[r2SCAN+D3(BJ)] wurtzite cadmium telluride (P6_3mc): calculated E_gap = 1.2 eV [experiment: CdTe (P63mc): band gap = 1.47 eV (film, UV-Vis absorption)]
[PBEsol] SiTiN2 (R-3m), at 15 GPa: calculated E_gap = 0.0 eV
[PBEsol] ScInN2 (P4/mmm): lowest optical phonon frequency at Γ (imaginary shown as negative) = 150.8 cm-1
[PBE] ZnGePAs (I2_12_12_1), +2% [010] uniaxial strain, lateral dimensions fixed: strain energy per atom = 2.759 meV/atom, σ_uniaxial (tensile > 0) = 2.074 GPa